Calculated properties

crystal & symmetry & system & theory & remark & highest phonon wavenumber at q = 0 (without LO–TO splitting) [cm-1] & observed \\
\hline
gallium monophosphide (GaP) & - & +2% [110] uniaxial strain & GFN1-xTB (tight binding) & without LO-TO splitting & 301 & unstrained GaP (F-43m): highest zone-centre phonon 364.8 cm⁻¹ (far-infrared ellipsometry) \\
half-Heusler YNiBi & - & (001) in-plane biaxial strain of -1.5% & PBEsol & without LO-TO splitting & 195 & - \\
AlB2-type scandium diboride & - & +2% [11-20] uniaxial strain & r2SCAN & without LO-TO splitting & 781 & - \\
hexagonal GdAg₃Si₂ & P6/mmm, No. 191 & - & MACE-MPA-0 (machine-learned potential) & without LO-TO splitting & 260 & - \\
orthorhombic Cd₂ReC₂ & Imm2, No. 44 & - & MACE-MPA-0 (machine-learned potential) & without LO-TO splitting & 524 & - \\
zirconium disulphide (ZrS₂) & - & two-dimensional structure & PET-OMat-S+D3(BJ) (machine-learned potential) & without LO-TO splitting & 358 & - \\
rhombohedral ZnHgTe₂ & R3m, No. 160 & - & LDA+U & without LO-TO splitting & 181 & - \\
tetragonal SrSnO₂ & P4mm, No. 99 & - & rev-vdW-DF2 & without LO-TO splitting & 363 & - \\
monoclinic Pb₂Hg₂Se₃Te & Pm, No. 6 & - & MACE-MPA-0 (machine-learned potential) & without LO-TO splitting & 160 & - \\
wurtzite indium monophosphide & - & - & PBEsol & without LO-TO splitting & 326 & InP (zinc blende (B3), F-43m): highest zone-centre phonon 306.9 cm⁻¹ (confocal micro-Raman) \\
Cu2InGaO4 & P-3m1 & - & PBEsol & without LO-TO splitting & 725 & - \\
Ga2Ru & P4/mmm & - & PBE & without LO-TO splitting & 267 & - \\
monoclinic hafnium(IV) silicate (HfSiO₄) & C2/m, No. 12 & at the lattice parameters of HfTiO₄ & PET-OMat-S (machine-learned potential) & without LO-TO splitting & 710 & unstrained HfSiO4 (I41/amd): highest zone-centre phonon 1018 cm⁻¹ (Raman spectroscopy) \\
B3 aluminum monophosphide & - & -4.5% [110] uniaxial strain & PBEsol & without LO-TO splitting & 453 & unstrained AlP (F-43m): zone-centre TO phonon 54.6 meV (300 K) \\
cubic yttrium(III) phosphide (YP) & Fm-3m, No. 225 & - & SevenNet-l3i5 (machine-learned potential) & without LO-TO splitting & 218 & - \\
zircon-type LuVO4 & I41/amd & +4.5% uniaxial strain along [001], other dimensions held & r2SCAN & without LO-TO splitting & 889 & unstrained LuVO4 (I41/amd): highest zone-centre phonon 900 cm⁻¹ (single crystal, polarized micro-Raman spectroscopy) \\
Al2AsSb & R3m & - & PBE & without LO-TO splitting & 348 & - \\
rhombohedral PbSnS₂ & R-3m, No. 166 & at the lattice parameters of PbSnSe₂ & r2SCAN & without LO-TO splitting & 205 & - \\
TaAl & P4/mmm & +2% uniaxial strain along [001] & PBEsol & without LO-TO splitting & 285 & - \\
tetragonal RuVO₄ & P-42₁m, No. 113 & - & SevenNet-l3i5 (machine-learned potential) & doubtful: it relaxed to a cell whose proportions differ from the given one's by over 8%; without LO-TO splitting & 619 & - \\
trigonal NbTiC & P3m1, No. 156 & - & SevenNet-l3i5 (machine-learned potential) & without LO-TO splitting & 577 & - \\
trigonal CoNi₂Fe₃ & P3m1, No. 156 & - & EAM (force field) & without LO-TO splitting & 291 & - \\
tetragonal InPS₄ & I-4, No. 82 & - & PBEsol & without LO-TO splitting & 544 & - \\
rock-salt lead monotelluride & - & - & WC & without LO-TO splitting & 44 & highest zone-centre phonon 25.81 cm⁻¹ (rocksalt, single crystal, 100 K, inelastic neutron scattering) \\
orthorhombic Ga₃PAsSb & Imm2, No. 44 & at the lattice parameters of In₃PAsSb & PBEsol & without LO-TO splitting & 256 & - \\
Ti3PtSi4 & Pm & - & PET-OMat-S (machine-learned potential) & without LO-TO splitting & 439 & - \\
trigonal Al₂NP & P3m1, No. 156 & - & r2SCAN & without LO-TO splitting & 665 & - \\
monoclinic Sn₂CGe & Cm, No. 8 & - & PET-OMat-S (machine-learned potential) & without LO-TO splitting & 515 & - \\
cubic InBSF₄ & F-43m, No. 216 & - & SevenNet-l3i5 (machine-learned potential) & without LO-TO splitting & 991 & - \\
monoclinic GeSiAs₂O & Cc, No. 9 & - & PBEsol & without LO-TO splitting & 815 & - \\
trigonal manganese germanium nitride (MnGeN₂) & P3m1, No. 156 & - & SevenNet-0 (machine-learned potential) & not the ground state; without LO-TO splitting & 551 & - \\
ZnPbSTe & R3m & - & PBEsol & without LO-TO splitting & 229 & - \\